DFT results

Hf8 O13 (R-3, rhombohedral) by PBE => minimum optical phonon frequency ω_min at the Γ point (imaginary modes negative) -62.13 cm^-1
O3 Sr1 Ti1 (R3m, rhombohedral), +0.75% equibiaxial strain in (11-20) by PET-OMat-S+D3(BJ) (machine-learned potential) => volume per atom 12.2 Å3/atom; vs experiment: unstrained O3 Sr1 Ti1 (Pm-3m): volume = 11.85 Å³/atom (diffraction)
O3 W1 (Pm-3m, cubic) by PBE0@PBE => calculated electronic band gap 2.77 eV; vs experiment: O3 W1 (P21/c): band gap = 2.6 eV (n-type)
L10 PdZn (P4/mmm, tetragonal), under uniaxial strain of -2% in the [100] direction by PW91 => minimum optical phonon frequency ω_min at the Γ point (imaginary modes negative) 146.1 cm^-1
Si1 Sn1 (P63mc, hexagonal) by GFN1-xTB (tight binding) => ΔE relative to R3m 120.2 meV/atom
Mg2CdCaSe4 (Cm) by PBEsol => calculated lowest direct bandgap 1.940 eV
Mn3 Te4 Zn1 (P-3m1, trigonal) by PBEsol => E_form -0.03 eV atom⁻¹
Al1 O3 Sc1 (P4/mbm, tetragonal) by HSE06 => calculated electronic band gap 3.81 eV
SnPtS2Se2, sheet, +0.8% biaxial strain in its plane by PW91 => hole conductivity effective mass (directional harmonic mean) 0.425 m_e
Nb1 O4 Ta1 (Pmmm, orthorhombic), at a pressure of 6 GPa by r2SCAN => distance from O to its farthest first-shell neighbor 2.083 Å, volumetric strain -2.142 %
S1 Se1 W1 (P-3m1, trigonal), +2% equibiaxial strain in (0001) by PBE+D3(BJ) => strain perpendicular to the (0001) plane -0.675 %
La1 Lu1 O3 (P3m1, trigonal) by SevenNet-0 (machine-learned potential) => volume per atom 14.8 Å3/atom
Ag2 Co1 Cu5 (P3m1, trigonal) by WC => volume per atom 12.8 Å3/atom
Ir1 Pt2 Ru1 Si4 (Pm, monoclinic), at a pressure of 12 GPa by PW91 => near-Fermi-level density of states (DOS, window half-width ≈ 0.2 eV) 0.245 states/eV per atom, highest spin moment of any atom 0.001 μB
La1 O4 Ta1 (P2/c, monoclinic) by PBE0 => calculated lowest direct bandgap 6.584 eV
PbGe4 (I-4m2) by MACE-MPA-0 (machine-learned potential) => B0 49 GPa
β-Y2Si2O7 (C2/m), +3.38% shear strain between [010] and [100] by r2SCAN (remark: doubtful: the differences between the cells may be largely numerical noise or rounding) => hole conductivity effective mass (directional harmonic mean) 2.696 m_e
Au2 P3 (C2/m, monoclinic) by PBEsol => calculated electronic band gap 0.00 eV
Mo3 N4 Ti1 (P2/m, monoclinic) by r2SCAN => average nearest-neighbor distance at the 6-coordinate Ti site 2.139 Å
Zr2NiSiP (C2/m) by PBE => net magnetization 0.00 Bohr magnetons per atom
Co1 Fe2 Pd1 (R-3m, rhombohedral) by PBEsol => ρ_calc 9.481 g/cm3, mean nearest-neighbour (NN) spacing 2.494 Å, lattice parameter a 2.609 Å, unit-cell edge length c 24.69 Å, average nearest-neighbor distance at the 12-coordinate Pd site 2.628 Å
NiCoO2 (R-3m) by PBE => ρ_calc 6.376 g/cm3, mean nearest-neighbour (NN) spacing 1.844 Å, lattice parameter a 2.829 Å, unit-cell edge length c 16.86 Å, average nearest-neighbor distance at the 2-coordinate Ni site 1.823 Å
Mo1 Re1 S2 Se2 (P3m1, trigonal) by PBE => near-Fermi-level density of states (DOS, window half-width ≈ 0.4 eV) 0.424 states/eV per atom
Ti1 V1 (I41/amd, tetragonal) by LDA => near-Fermi-level density of states (DOS, window half-width ≈ 0.2 eV) 1.976 states/eV per atom